DFT results

Crystal  Space group  Case  Theory  Remark  Result  measured
monoclinic double perovskite Sr₂InNbO₆  -  -  BLYP  -  ΔE_f -2.7 eV/atom  -
LuNi2B2C  I4/mmm  -  LDA  -  cell length a 3.395 angstrom; lattice constant c 10.367 angstrom  a = 3.472 Å (298 K)
Pb2MnO4  P-421c  -  B3LYP  -  ΔE_f -1.5 eV/atom  -
BaSm2ZnO5  Pnma  -  B3LYP  4f levels left out  computed minimum direct band gap 4.97 eV  -
chalcopyrite AgGaSe2  I-42d  -  HSE06  -  incompressibility 55 GPa  bulk modulus 59.8 GPa (chalcopyrite)
RbY(TeO₃)₂  Pnma  at the r²SCAN equilibrium geometry  G0W0@HSE06  -  computed energy band gap 5.7 eV  -
ZrPt intermetallic  Cmcm  -  rev-vdW-DF2  -  ΔE_f -1.1 eV/atom  formation enthalpy -190 kJ/mol
Heusler Ni₂NbSn  -  -  vdW-DF3-opt2  -  ΔE_f -0.2 eV/atom  -
potassium silver indium selenide (K₂AgIn₃Se₆)  C2/c  -  revPBE  -  ΔE_f -0.7 eV/atom  -
geikielite (MgTiO₃)  R-3  -  PBE  -  ε_∞ 4.71  -
zinc-blende CuCl  -  -  revPBE+D3  -  computed minimum direct band gap 0.74 eV  band gap 3.4 eV (4 K)
Ba₂ZnSi₂O₇  C2/c  -  BLYP  -  computed minimum direct band gap 4.13 eV  -